{"compound": "w-InN", "system": "-1.5% uniaxial strain along [0001], other dimensions held", "method": "HSEsol", "calculated minimum direct band gap [eV]": 0.776, "expt.": "unstrained InN (P63mc): band gap 0.69 eV"}
{"compound": "Ba2SiN2Cl2", "space_group": "C2/m", "method": "DFT (LDA)", "calculated minimum direct band gap [eV]": 3.152}
{"compound": "Sr2TiZrO6", "space_group": "P4/mmm", "system": "on the lattice of Sr2TiRuO6", "method": "HSE03", "calculated minimum direct band gap [eV]": 3.941}
{"compound": "wurtzite AlN", "space_group": "No. 186", "system": "-1.6% uniaxial strain along [11-20]", "method": "HSE06@PBE", "calculated minimum direct band gap [eV]": 5.660, "expt.": "unstrained AlN (adamantine, P63mc): band gap 6.2 eV (300 K)"}
{"compound": "Sc4AlN5", "space_group": "No. 12", "method": "DFT (LDA)", "remark": "doubtful: the gap is so narrow that the bands may be crossed or inverted", "calculated minimum direct band gap [eV]": 1.197}
{"compound": "Ge2BiSbTe5", "space_group": "No. 8", "system": "-1.5% biaxial strain in the (001) plane", "method": "hybrid DFT (HSE06)", "calculated minimum direct band gap [eV]": 0.442}
{"compound": "Li2SiO3", "space_group": "No. 36", "method": "DFT (PBE)", "calculated minimum direct band gap [eV]": 5.841}
{"compound": "spinel Si3N4", "method": "DFT (PBEsol)", "calculated minimum direct band gap [eV]": 3.203, "expt.": "band gap 4.8 eV (c (cubic))"}
{"compound": "InGaZnO4", "space_group": "No. 160", "system": "+1.5% biaxial strain in the (0001) plane, other dimensions held", "method": "DFT (PBE)", "calculated minimum direct band gap [eV]": 1.026, "expt.": "unstrained InGaZnO4 (R-3m): band gap 3.5 eV (single crystal)"}
{"compound": "Sc3C2F", "space_group": "P-3m1", "method": "GW (G0W0@PBE)", "calculated minimum direct band gap [eV]": 0.903}
{"compound": "γ-InSe", "space_group": "R3m", "system": "+1% biaxial strain in the (0001) plane", "method": "r²SCAN+rVV10", "calculated minimum direct band gap [eV]": 0.603, "expt.": "unstrained InSe (rhombohedral, R3m): smallest direct gap 1.35 eV"}
{"compound": "6H-SiC", "space_group": "No. 186", "system": "started as P63mc", "method": "HSE06@PBE", "calculated minimum direct band gap [eV]": 4.184, "expt.": "SiC (3C, F-43m): smallest direct gap 6.0 eV (298 K)"}
{"compound": "calcite-type MgCO3", "method": "revPBE", "calculated minimum direct band gap [eV]": 5.718}
{"compound": "InGaP2", "space_group": "P3m1", "system": "-1.6% uniaxial strain along [0001]", "method": "PBE0@PBE", "calculated minimum direct band gap [eV]": 2.037, "expt.": "unstrained Ga0.5In0.5P (alloy, F-43m): band gap 1.9 eV (298 K, direct, random alloy (disordered Ga/In))"}
{"compound": "wurtzite CdTe", "space_group": "No. 186", "system": "+0.5% uniaxial strain along [1-100]", "method": "PBE0@PBE", "calculated minimum direct band gap [eV]": 2.227, "expt.": "CdTe (wurtzite, P63mc): band gap 1.53 eV (nanostructure, micro-photoluminescence)"}
{"compound": "CdHgTe2", "space_group": "R3m", "method": "DFT (r2SCAN)", "remark": "doubtful: the gap is so narrow that the bands may be crossed or inverted", "calculated minimum direct band gap [eV]": 0.138}